SiO2 (C2), Al substituting for Si (site 1 of 3), 1 in 8; GGA-PBE; cell parameter a: 7.766 angstrom; cell length b: 12.11 angstrom; unit-cell parameter c: 4.978 angstrom; mean distance between the dopant and its 4 nearest neighbours: 1.752 angstrom; relative change in mean atomic volume: 2.514 %
Li2TaNbO6 (R3), Sn substituting for Nb, 1 in 4; GGA-PBE; cell parameter a: 5.200 angstrom; unit-cell parameter c: 14.01 angstrom; mean distance between the dopant and its 6 nearest neighbours: 2.078 angstrom; relative change in mean atomic volume: 0.817 %
K2RbCl3 (I4/mmm); GGA-PBEsol; cell parameter a: 4.486 angstrom; unit-cell parameter c: 18.98 angstrom
Ti$_{2}$CN (R$\bar{3}$m), P incorporated on the C sublattice, on 1 of 7 sublattice sites; DFT-LDA; cell parameter a: 3.020 angstrom; unit-cell parameter c: 14.81 angstrom; mean distance between the dopant and its 6 nearest neighbours: 2.289 angstrom; relative change in mean atomic volume: 3.697 %
Ga$_{2}$SeS (P3m1); PBE+D3(BJ); cell parameter a: 3.694 angstrom; unit-cell parameter c: 15.62 angstrom
Al$_{3}$PAs$_{2}$ (Cm); r2SCAN meta-GGA; cell parameter a: 17.28 angstrom; cell length b: 3.964 angstrom; unit-cell parameter c: 7.931 angstrom
InGaPAs (Pmm2), biaxial ε$_{∥}$ = -1% on (001) ≡ {001}_tet; GGA-PBE; cell parameter a: 4.070 angstrom; cell length b: 4.097 angstrom; unit-cell parameter c: 5.938 angstrom
Ga6AsSb5 (Cm), Sn substituting for Ga (site 4 of 6), 1 in 18; GGA-PBEsol; cell parameter a: 14.22 angstrom; cell length b: 4.311 angstrom; unit-cell parameter c: 12.14 angstrom; mean distance between the dopant and its 4 nearest neighbours: 2.821 angstrom; relative change in mean atomic volume: 1.795 %
CdTe (I$\bar{4}$m2), biaxially strained by +0.75% in the (001) plane; GGA-PBEsol; cell parameter a: 4.628 angstrom; unit-cell parameter c: 6.423 angstrom
Cd5S3Se2 (I-4m2), Ag substituting for Cd (next to 2 S and 2 Se), 10% Ag; r2SCAN meta-GGA; cell parameter a: 4.182 angstrom; unit-cell parameter c: 30.32 angstrom; mean distance between the dopant and its 4 nearest neighbours: 2.566 angstrom; relative change in mean atomic volume: -0.996 %
Pb$_{2}$SnTiO$_{6}$ (P4mm), In incorporated on the Sn sublattice, on 1 of 4 sublattice sites; GGA-PBEsol; cell parameter a: 5.569 angstrom; unit-cell parameter c: 4.340 angstrom; mean distance between the dopant and its 6 nearest neighbours: 2.171 angstrom; relative change in mean atomic volume: 2.255 %
Sc3InN4 (Cmmm); DFT-LDA; cell parameter a: 6.287 angstrom; cell length b: 8.987 angstrom; unit-cell parameter c: 3.171 angstrom
ThAl$_{4}$C$_{4}$ (I4/m), Ge incorporated on the Al sublattice, on 1 of 12 sublattice sites; r2SCAN meta-GGA; cell parameter a: 8.249 angstrom; unit-cell parameter c: 3.316 angstrom; mean distance between the dopant and its 4 nearest neighbours: 2.000 angstrom; relative change in mean atomic volume: 0.144 %
In$_{3}$GaP$_{2}$As$_{2}$ (P1); GGA-PBE; cell parameter a: 4.202 angstrom; cell length b: 7.312 angstrom; unit-cell parameter c: 7.323 angstrom
La5Sb3 (P63/mcm), Ge substituting for Sb, 1 in 12; r2SCAN meta-GGA; cell parameter a: 9.545 angstrom; unit-cell parameter c: 6.674 angstrom; mean distance between the dopant and its 11 nearest neighbours: 3.478 angstrom; relative change in mean atomic volume: -0.625 %
TiSiO$_{4}$ (Cmmm); DFT-LDA; cell parameter a: 6.189 angstrom; cell length b: 6.239 angstrom; unit-cell parameter c: 2.764 angstrom
PdAu (R$\bar{3}$m), biaxially strained by +0.75% in the (0001) plane ({111} in cubic notation); GGA-PBEsol; cell parameter a: 2.839 angstrom; unit-cell parameter c: 13.62 angstrom
Hf2CH (R-3m), P substituting for C, 1 in 7; GGA-PBEsol; cell parameter a: 3.318 angstrom; unit-cell parameter c: 15.65 angstrom; mean distance between the dopant and its 6 nearest neighbours: 2.440 angstrom; relative change in mean atomic volume: 3.437 %
Na2CuTiS4 (P-6m2), Nb substituting for Ti, 1 in 4; GGA-PBEsol; cell parameter a: 4.013 angstrom; unit-cell parameter c: 11.72 angstrom; mean distance between the dopant and its 5 nearest neighbours: 2.338 angstrom; relative change in mean atomic volume: 0.480 %
ZrTe (P-6m2); GGA-PBE; cell parameter a: 3.795 angstrom; unit-cell parameter c: 3.890 angstrom [observed: a = 3.76, c = 3.86 Å (powder)]
Ga$_{2}$TeSe (P$\bar{6}$m2), Br incorporated on the Te sublattice, on 1 of 8 sublattice sites; PBE+D3(BJ); cell parameter a: 3.931 angstrom; unit-cell parameter c: 16.29 angstrom; mean distance between the dopant and its 3 nearest neighbours: 2.672 angstrom; relative change in mean atomic volume: -0.656 %
CsCl-type NiMn; GGA-PBEsol; cell parameter a: 2.869 angstrom; density ρ: 7.993 g/cc; average nearest-neighbour interatomic distance: 2.484 angstrom; average distance d$_{avg}$ from Mn to the 8 nearest atoms: 2.484 angstrom [observed: a = 2.97 Å (β, cubic, powder, precipitate isolated from aged Fe-Ni-Mn martensite, X-ray diffraction)]
Hf$_{5}$C$_{2}$N$_{3}$ (C2/m), O incorporated on the N sublattice (site 2 of 2), on 1 of 9 sublattice sites; GGA-PBE; cell parameter a: 5.637 angstrom; cell length b: 3.253 angstrom; unit-cell parameter c: 13.38 angstrom; mean distance between the dopant and its 6 nearest neighbours: 2.386 angstrom; relative change in mean atomic volume: 0.254 %
Heusler TiCo$_{2}$Mn (Fm$\bar{3}$m); GGA-PBE; cell parameter a: 5.849 angstrom; density ρ: 7.325 g/cc; average nearest-neighbour interatomic distance: 2.533 angstrom; shortest interatomic contact: 2.533 angstrom